Computed values

Task: estimate the MS1 result for a neutral Ge vacancy (site 3 of 4) in Sn5Ge4Si7 (Pm) (32-atom cell, from the pure elements) (remark: doubtful: it includes the strain energy of another functional's geometry).
Answer: ΔE_f 0.67 eV

Q: What does HSE06 give for a freestanding sheet of ordered InTe₀.₅Se₀.₅ (remark: doubtful)?
A: The ionization potential is 6.19 eV.

Q: What does HSEsol+SOC give for a (101̄0) thin film of Rh₂In₂Sn (about 8 Å thick (on the ordered crystal's own axes), with Ga for the outermost In)?
A: The calculated VBM–CBM gap is 0.00 eV.

Q: What does HSE12s give for the (100) surface of Cs2OsCl5Br (I4mm) (3.6 Å film)?
A: The largest on-site spin moment is 1.484 μ_B.

Task: estimate the r2SCAN result for a Ga substitutional on Zn (5-fold site) in Ca₃Cu₃Zn₈ (C2/m, no. 12) (1 in 16).
Answer: energy of substitution -0.34 eV

Q: What does HSE06 give for Ag₄TeO₄S (P2₁3, no. 198)?
A: The calculated largest E_g near the Fermi energy is 1.819 eV and the calculated gap between the highest occupied and lowest unoccupied levels is 1.819 eV.

Task: estimate the HSE06 result for Hf substituting for Lu in Sr2LuBiO6 (P21/c) (1 in 4) (remark: doubtful).
Answer: calculated largest E_g near the Fermi energy 2.422 eV

Task: estimate the r2SCAN result for TiIrGe (Pnma).
Answer: formation energy -0.78 eV per atom

Q: What does HSE06 give for GaAlSSe₂ (Cc, no. 9)?
A: The calculated direct band gap is 3.233 eV.

Task: estimate the MACE-MPA-0 (machine-learned potential) result for Fe₂NiPt₄In (Fmmm, no. 69).
Answer: S-wave velocity of the polycrystalline material 2.124 km/s and θ_D^el 288.4 K

Task: estimate the r²SCAN+SOC result for Pt substituting for Mo in TaMoN (P4/nmm) (1 in 8).
Answer: energy of substitution 0.96 eV

Q: What does r2SCAN give for MgPdGa (I4mm, no. 107)?
A: The a is 3.268 Å, the cell length c is 8.899 Å, the ρ_calc is 7.002 g/cc, the average nearest-neighbor distance is 2.686 Å and the minimum distance between any two atoms is 2.641 Å.

Q: What does HSE06 give for a (112̄0)-oriented surface of Ba₂Pt₆GeAs (R3̄m, no. 166) (6.7 Å film) (remark: doubtful: it includes the strain energy of another functional's geometry)?
A: The surface formation energy is 0.86 J/m2.

Q: What does PBEsol+DMFT give for a Rh substitutional on Ti in ramsdellite titanium(IV) oxide (Pnma, no. 62) (1 in 8)?
A: The maximum long-time d-shell magnetic moment in the paramagnetic phase is 0.787 μ_B and the highest instantaneous on-site magnetic moment of the d electrons is 1.405 μ_B.

Q: What does HSE06 give for a (010)-oriented surface of Sr₂Sc₂O₅ (C2/m, no. 12) (8.2 Å film)?
A: The E_vac − E_CBM is 1.12 eV.

Task: estimate the MACE-MPA-0 (machine-learned potential) result for WIr₃ (Pm3̄m, no. 221).
Answer: average volume per atom 14.7 Å3/atom
Measurements on WIr3 (P63/mmc) find a volume of 14.35 Å³/atom (diffraction).